Computed values

* orthorhombic BaSrTi₂O₆ (barium strontium titanium oxide) [Amm2, no. 38], -4.5% axial strain in the [001] direction: HSE06 theoretical E_g (direct) 3.227 eV [experiment: BaSrTi2O6 (alloy, Pm-3m): smallest direct gap = 3.96 eV (film, optical transmittance)]
* cubic NaSb₂ (sodium antimonide) [Fd3̄m, no. 227], with the lattice vectors of NaBi₂: r2SCAN mean NN distance 3.500 angstrom, ⟨d_NN⟩ (Sb site, 6-fold coordination) 3.310 angstrom